Computed values

rVV10 gives C6H8Cl2N2Ni [P2/c] (under an applied pressure of 4.5 GPa) a mean atomic volume of 9.3 Å³ per atom. MACE-MPA-0 (machine-learned potential) predicts that ZnCuSi2O6 [P3m1] has a mean atomic volume of 9.9 Å³ per atom. DFT (r2SCAN) gives K2NiF4-type strontium orthostannate [I4/mmm] (-1% uniaxial deformation along [110]) a mean atomic volume of 14.9 Å³ per atom. DFT (PBEsol) predicts that W5S6 [P-31c] has a mean atomic volume of 14.9 Å³ per atom. r2SCAN+D3(BJ) predicts that VPt2S4Te2 [C2/m] has a mean atomic volume of 21.5 Å³ per atom. DFT (PBEsol) predicts that RhRb3H6 [Fm-3m] (under an applied pressure of 1.5 GPa) has a mean atomic volume of 15.2 Å³ per atom. MACE-MPA-0 (machine-learned potential) gives Ru3Mo2 [P3m1] (under an applied pressure of 4 GPa) a mean atomic volume of 14.5 Å³ per atom. GAM gives NaCl-type zinc polonide a mean atomic volume of 30.0 Å³ per atom. When ZnPo (F-43m) is measured, the volume is 31.39 Å³/atom (diffraction). PET-OMAD-S (machine-learned potential) gives CrB-type vanadium monoboride [Cmcm] (-4.5% uniaxial deformation along [010]) a mean atomic volume of 8.6 Å³ per atom. Experimentally, unstrained VB (Cmcm) has a volume of 9.43 Å³/atom (diffraction). DFT (PBEsol) predicts that RhMo2Ta3 [P4/mmm] has a mean atomic volume of 16.1 Å³ per atom. hybrid DFT (HSE06) predicts that Zr2MnIr2NiAl2 [P-4m2] has a mean atomic volume of 14.9 Å³ per atom. DFT (PBEsol) gives ordered PbSe0.75Te0.25 [R3m] a mean atomic volume of 38.0 Å³ per atom. DFT (PBEsol) predicts that Co2RhTi [P4/mmm] has a mean atomic volume of 11.9 Å³ per atom. DFT (r2SCAN) gives AlAuAg2Sc4 [R-3m] a mean atomic volume of 19.7 Å³ per atom. DFT (PBEsol) predicts that Zr5C4 [R-3m] has a mean atomic volume of 14.1 Å³ per atom. hybrid DFT (HSE06) gives Zn13Co [C2/m] a mean atomic volume of 14.4 Å³ per atom. Measurements on it find a volume of 14.32 Å³/atom (diffraction).